Computed values

BEEF-vdW predicts that IrGa₆TeSe [P6̄] has a calculated E_gap of 0.00 eV.

PBEsol predicts that ordered CdSe₀.₅S₀.₅ [Pmc2₁] has a lowest photon energy hν with α ≥ 10 μm⁻¹ of 2.628 eV, a reflectivity at 589 nm of 22.66 %, a n(589 nm) of 2.770, an imaginary refractive index (589 nm) of 0.339, a n(193 nm) of 2.229 and an imaginary refractive index (193 nm) of 2.005. When CdSe0.5S0.5 (alloy, P63mc) is measured, the refractive index is 2.35 (film, transmission).

HSE12 gives NbMn₂MgO₆ [P1] (remark: without LO-TO splitting) a highest optical phonon frequency at Γ of 775 cm^-1.

PBEsol gives Os₂LaGe₂ [I4/mmm] a C33 of 207.8 GPa, a C44 of 69.48 GPa, a Poisson's ratio (Hill) of 0.299, a polycrystalline P-wave velocity of 4.446 km/s, a shear sound speed (polycrystalline) of 2.382 km/s and a θ_D from elastic constants of 300.0 K.

LDA gives PbLiBr₃ [Pm3̄m] a m_e* of 0.55 m_0.

HSE06 gives Gd₂CN₂O₂ [P3̄m1] a directionally averaged hole effective mass (harmonic mean) of 2.878 m_0 and a largest local magnetic moment (spin contribution) of 6.924 μ_B.

LDA predicts that Al₂Mn₃B₂ [Cmmm] (spins ferromagnetic) has a mean density of states in a window of roughly ±0.4 eV centred on E_F of 0.713 states/eV per atom, a spin polarization ratio near the Fermi energy of -25.89 % and a largest local magnetic moment (spin contribution) of 1.580 μ_B.

MS-PBEl predicts that RhFeTi₄ [P4/mmm] (-0.5% uniaxial strain along [110]) has a calculated E_gap of 0.00 eV.